DFT results

HSE06 run on CaWO4 (space group I41/a) finished: lattice thermal conductivity in its best direction at 300 K by the Boltzmann equation in HSE06 = 2.41 W/(m K)
r²SCAN+rVV10 run on Na3SbTe3 (space group P213) finished: shear modulus = 10 GPa, Young's modulus = 25 GPa
HSE06 run on Ru2B (space group P42/mnm) finished: formation energy = 0.1 eV/atom
r²SCAN+rVV10 run on In2SnTe2Se2 (space group P-3m1, trigonal) finished: density = 5.39 g/cm³, energy above competing phases = 56 meV/atom, cohesive energy = 3.18 eV/atom
HSE06+D3 run on TeO2 (space group Pca21) finished: volume = 14 Å³/atom [experiment: TeO2 (P41212): volume = 14.66 Å³/atom (diffraction)]
r2SCAN run on tungsten boride W3B4 (space group P-4m2, tetragonal) finished: shear modulus = 182 GPa, Young's modulus = 465 GPa
the Boltzmann equation for a metal (on r²SCAN's electron-phonon coupling, with PBEsol's spin-orbit correction) run on fcc Ir finished: mean free path of electrons at 300 K in r2SCAN, with any correction for spin-orbit coupling = 7.8 nm, phonon-limited resistivity at 300 K in r2SCAN, with any correction for spin-orbit coupling = 5.40 μΩ cm, resistivity at 300 K of a square wire 8 nm wide in r2SCAN, with any correction for spin-orbit coupling = 11.0 μΩ cm, Drude lifetime of the electrons at 300 K = 8.9 fs, ratio of the highest to the lowest resistivity by direction in r2SCAN, with any correction for spin-orbit coupling = 1.00, phonon-limited resistivity at 300 K along the best direction in r2SCAN, with any correction for spin-orbit coupling = 5.40 μΩ cm
r²SCAN with independent particles and HSE06's gap run on ThSiO4 (space group I41/a, tetragonal), gap: HSE06, wavelength: 589, thickness: 500 finished: spread of the onset of absorption between polarisations = 0.03 eV, absorption coefficient at 589 nm = 0.00 per μm, limiting solar efficiency of a film 500 nm thick = 0.0 %, electronic permittivity by independent particles = 3.53, Abbe number = 60.6
r2SCAN run on Nd4NiSi3O13 (space group P63, hexagonal) (remark: 4f moments left out; the magnetic order is undecided) finished: largest atomic moment = 1.71 μB, magnetisation = 0.09 T, lead of parallel spins over the best other order = 0.0 meV per magnetic atom
phonons alone in PBEsol, at 300 K run on Zr3B4S (space group P63/mmc, hexagonal) finished: mean free path of electrons at 300 K = 33.2 nm
r²SCAN+rVV10 run on rubidium copper titanium telluride Rb2Cu2TiTe4 (space group P42/mcm, tetragonal) finished: formation energy = -0.8 eV/atom
r2SCAN run on ScZrPd6 (space group P4/mmm), (113) surface finished: surface energy = 1.9 J/m2
Boltzmann equation in PET-MAD, on a structure that the potential relaxed and DFT didn't run on CaSnO3 (space group Cmcm), temperature: 300 finished: share of the lattice thermal conductivity that is tunnelling between modes at 300 K by the Boltzmann equation in a learned potential = 2.72 %, share of the heat-carrying phonons' scattering that is by four-phonon collisions at 300 K by the Boltzmann equation in a learned potential = 5.5 %, free path beyond which half of the heat is carried at 300 K by the Boltzmann equation in a learned potential = 26.0 nm, lattice thermal conductivity along a at 300 K by the Boltzmann equation in a learned potential = 18.54 W/(m K), lattice thermal conductivity along b at 300 K by the Boltzmann equation in a learned potential = 8.91 W/(m K), lattice thermal conductivity along c at 300 K by the Boltzmann equation in a learned potential = 12.49 W/(m K) [experiment: CaSnO3 (Pnma): thermal conductivity = 0.0333 W/(cm K) (ceramic, 338.6 K, sample density 5.08 g/cm3, water absorption 0.57%, longitudinal heat flow), thermal conductivity = 0.0327 W/(cm K) (318.7 K, specimen density 5.08 g/cm3, 0.57% water absorption)]
r²SCAN's bands fitted to HSE06's (with spin-orbit coupling) run on calcium lead selenide CaPb4Se5 (space group I4/m, tetragonal), temperature: 600, bands: hse06, carriers: holes, doping: 19 finished: band gap of the bands used, in HSE06 with spin-orbit coupling = 0.91 eV
r²SCAN+rVV10 with independent particles and HSE06's gap, at long wavelengths run on cesium niobium molybdenum telluride Cs3Nb3MoTe8 (space group P63/mmc, hexagonal) finished: long-wave birefringence by independent particles = 0.643, long-wave refractive index by independent particles = 3.32
r2SCAN run on palladium titanium oxide Pd2TiO6 (space group P21/m, monoclinic) finished: bulk modulus = 97 GPa